| Formula | Space group | System | Theory | Remark | Volume [Å³/atom] | experimental value |
|---|---|---|---|---|---|---|
| NbRuIrCu | Pmmm | +2.4% biaxial strain in the (001) plane | optB88-vdW | - | 15 | - |
| CdHg3Te4 | No. 121 | - | DFT-PBEsol | - | 34 | - |
| C6H4Br2O2S | No. 7 | -2% biaxial strain in the (001) plane | r2SCAN+D3(BJ) | - | 13 | - |
| Mn3Pt | No. 115 | +0.8% uniaxial strain along [100] | SevenNet-0 (machine-learned potential) | doubtful | 13 | unstrained Mn3Pt (Pm-3m): volume 14.08 Å³/atom (diffraction) |